Crystal	Symmetry	System	Method	Remark	Result	lab value
δ′-dititanium nitride	-	+1.2% uniaxial strain along [001]	r2SCAN	-	a-axis lattice constant 4.126 angstrom; unit cell dimension c 8.970 angstrom; mass per unit volume 4.772 g/cm^3; average nearest-neighbor distance 2.065 angstrom; shortest N–X distance (X in the first shell) 2.065 angstrom; largest N–ligand distance in the first coordination shell 2.071 angstrom	unstrained Ti2N (P42/mnm): density 4.913 g/cm³ (X-ray density); unstrained Ti2N (α, tetragonal, I41/amd): a = 4.14, c = 8.805 Å
LaB$_4$C$_4$	P$\bar{6}$m2, #187	-	r2SCAN	-	a-axis lattice constant 5.396 angstrom; unit cell dimension c 4.642 angstrom; mass per unit volume 3.266 g/cm^3; average nearest-neighbor distance 1.687 angstrom; shortest C–X distance (X in the first shell) 1.533 angstrom; largest C–ligand distance in the first coordination shell 1.567 angstrom	-
Ti$_4$InPbN$_2$	P$\bar{6}$m2, #187	-3.6% biaxial strain in the (0001) plane	r2SCAN	-	a-axis lattice constant 3.054 angstrom; unit cell dimension c 14.18 angstrom; mass per unit volume 7.852 g/cm^3; average nearest-neighbor distance 2.315 angstrom; shortest N–X distance (X in the first shell) 2.083 angstrom; largest N–ligand distance in the first coordination shell 2.107 angstrom	-
CuGa$_4$AlTe$_8$	P$\bar{4}$2m, #111	+3% uniaxial strain along [001]	HSE06	-	a-axis lattice constant 5.905 angstrom; unit cell dimension c 12.40 angstrom; mass per unit volume 5.338 g/cm^3; average nearest-neighbor distance 2.623 angstrom; shortest Al–X distance (X in the first shell) 2.647 angstrom; largest Al–ligand distance in the first coordination shell 2.647 angstrom	-
In$_4$GaP$_4$Bi	R3m, #160	-1% biaxial strain in the (0001) plane	r2SCAN	-	a-axis lattice constant 4.170 angstrom; unit cell dimension c 52.80 angstrom; mass per unit volume 5.401 g/cm^3; average nearest-neighbor distance 2.530 angstrom; shortest P–X distance (X in the first shell) 2.371 angstrom; largest P–ligand distance in the first coordination shell 2.572 angstrom	-
ordered In$_{0.5}$Ga$_{0.5}$P	P3m1, #156	-1.5% biaxial strain in the (0001) plane	r2SCAN	-	a-axis lattice constant 3.941 angstrom; unit cell dimension c 6.664 angstrom; mass per unit volume 4.567 g/cm^3; average nearest-neighbor distance 2.399 angstrom; shortest In–X distance (X in the first shell) 2.484 angstrom; largest In–ligand distance in the first coordination shell 2.550 angstrom	-
Ti3IrCo2	P-3m1	+2% uniaxial strain along [1-100]	PBEsol	-	a-axis lattice constant 4.292 angstrom; unit cell dimension c 10.31 angstrom; mass per unit volume 9.290 g/cm^3; average nearest-neighbor distance 2.534 angstrom; shortest Ir–X distance (X in the first shell) 2.597 angstrom; largest Ir–ligand distance in the first coordination shell 3.053 angstrom	-
FeV2InN	P4/mmm	spins parallel	PBEsol	-	a-axis lattice constant 3.947 angstrom; unit cell dimension c 3.898 angstrom; mass per unit volume 7.834 g/cm^3; average nearest-neighbor distance 2.124 angstrom	-
W$_2$MoCo$_2$Ni$_7$	C2/m, #12	-	r2SCAN	-	a-axis lattice constant 8.819 angstrom; b-axis length 4.980 angstrom; unit cell dimension c 6.954 angstrom; mass per unit volume 11.91 g/cm^3; average nearest-neighbor distance 2.469 angstrom; conventional unit cell angle β 115.0 deg	-
KReF6	Fm-3m	-	PBEsol	-	a-axis lattice constant 9.016 angstrom; mass per unit volume 3.075 g/cm^3; average nearest-neighbor distance 1.981 angstrom; shortest F–X distance (X in the first shell) 1.890 angstrom; largest F–ligand distance in the first coordination shell 1.890 angstrom	-
Cd$_7$Se$_6$Te	R3m, #160	-	r2SCAN	-	a-axis lattice constant 4.383 angstrom; unit cell dimension c 75.14 angstrom; mass per unit volume 5.533 g/cm^3; average nearest-neighbor distance 2.667 angstrom	-
ZnTi$_2$O$_4$	Fd$\bar{3}$m, #227	-	r2SCAN	-	a-axis lattice constant 8.460 angstrom; mass per unit volume 4.940 g/cm^3; average nearest-neighbor distance 1.981 angstrom; shortest O–X distance (X in the first shell) 1.956 angstrom; largest O–ligand distance in the first coordination shell 2.046 angstrom	-
inverse spinel Mg2TiO4	Imma	+3% biaxial strain in the (001) plane	PBEsol	-	a-axis lattice constant 6.106 angstrom; b-axis length 6.139 angstrom; unit cell dimension c 8.167 angstrom; mass per unit volume 3.481 g/cm^3; average nearest-neighbor distance 1.979 angstrom; shortest Ti–X distance (X in the first shell) 1.915 angstrom	unstrained Mg2TiO4 (Fd-3m): density 3.53 g/cm³ (298 K)
Sc$_5$Ge$_3$	P6$_3$/mcm, #193	+2.4% uniaxial strain along [1-100]	r2SCAN	-	a-axis lattice constant 8.069 angstrom; unit cell dimension c 5.877 angstrom; mass per unit volume 4.501 g/cm^3; average nearest-neighbor distance 2.761 angstrom; shortest Ge–X distance (X in the first shell) 2.722 angstrom; largest Ge–ligand distance in the first coordination shell 3.424 angstrom	unstrained Sc5Ge3 (hexagonal, P63/mcm): a = 7.94, c = 5.88 Å
YPt2Sn	P63/mmc	-	r2SCAN	-	a-axis lattice constant 4.530 angstrom; unit cell dimension c 9.093 angstrom; mass per unit volume 12.29 g/cm^3; average nearest-neighbor distance 2.802 angstrom	-
Be$_2$Mg$_3$Se$_2$Te$_3$	R3m, #160	-	HSE06	-	a-axis lattice constant 4.160 angstrom; unit cell dimension c 52.43 angstrom; mass per unit volume 4.004 g/cm^3; average nearest-neighbor distance 2.504 angstrom; shortest Te–X distance (X in the first shell) 2.414 angstrom; largest Te–ligand distance in the first coordination shell 2.787 angstrom	-
W$_2$MoReSe$_8$	Imm2, #44	-	r2SCAN+D3(BJ)	-	a-axis lattice constant 3.283 angstrom; b-axis length 26.11 angstrom; unit cell dimension c 5.732 angstrom; mass per unit volume 8.665 g/cm^3; average nearest-neighbor distance 2.516 angstrom; shortest Se–X distance (X in the first shell) 2.481 angstrom	-
C15H10O2	P-1	-	r2SCAN+D3(BJ)	doubtful	a-axis lattice constant 3.754 angstrom; shortest O–X distance (X in the first shell) 1.013 angstrom; largest O–ligand distance in the first coordination shell 1.233 angstrom	a = 3.89, b = 9.384, c = 14.852 Å (single crystal, 296 K, single-crystal X-ray diffraction, on the paper's own axes)
C$_3$H$_3$BrN$_2$O$_3$	P2$_1$/m, #11	-0.5% biaxial strain in the (100) plane	HSE06+D3	-	a-axis lattice constant 6.860 angstrom; b-axis length 6.356 angstrom; unit cell dimension c 7.000 angstrom; mass per unit volume 2.214 g/cm^3; average nearest-neighbor distance 1.270 angstrom; shortest O–X distance (X in the first shell) 1.221 angstrom	-
Ca$_4$AgO$_5$	I4/m, #87	-	r2SCAN	-	a-axis lattice constant 7.586 angstrom; unit cell dimension c 4.729 angstrom; mass per unit volume 4.249 g/cm^3; average nearest-neighbor distance 2.365 angstrom	-
CaAgTeF	P4/nmm, #129	+0.5% uniaxial strain along [001]	HSE06	-	a-axis lattice constant 4.168 angstrom; unit cell dimension c 9.704 angstrom; mass per unit volume 5.803 g/cm^3; average nearest-neighbor distance 2.658 angstrom; shortest Ca–X distance (X in the first shell) 2.417 angstrom; largest Ca–ligand distance in the first coordination shell 2.417 angstrom	-
A15 V$_3$Sn	-	-1% biaxial strain in the (111) plane	r2SCAN	-	a-axis lattice constant 4.930 angstrom; mass per unit volume 7.530 g/cm^3; average nearest-neighbor distance 2.538 angstrom; shortest V–X distance (X in the first shell) 2.466 angstrom; largest V–ligand distance in the first coordination shell 3.083 angstrom; perpendicular strain ε$_⊥$ along the (111) normal 1.647 %	unstrained V3Sn (Pm-3n): a = 4.931 Å (diffraction)
Sr$_2$Mn$_3$Sb$_2$O$_2$	I4/mmm, #139	no spin	r2SCAN	-	a-axis lattice constant 3.797 angstrom; unit cell dimension c 22.49 angstrom; mass per unit volume 6.302 g/cm^3; average nearest-neighbor distance 2.340 angstrom	Sr2Mn3Sb2O2 (I4/mmm): a = 4.262 Å
UCu$_2$P$_2$O$_{10}$	C2/m, #12	+3% biaxial strain in the (010) plane	PBEsol	-	a-axis lattice constant 14.55 angstrom; b-axis length 5.645 angstrom; unit cell dimension c 5.191 angstrom; mass per unit volume 4.792 g/cm^3; average nearest-neighbor distance 1.656 angstrom; shortest O–X distance (X in the first shell) 1.522 angstrom	UCu2P2O10 (C2/m): a = 14.04, b = 5.76, c = 5.028 Å (on the paper's own axes)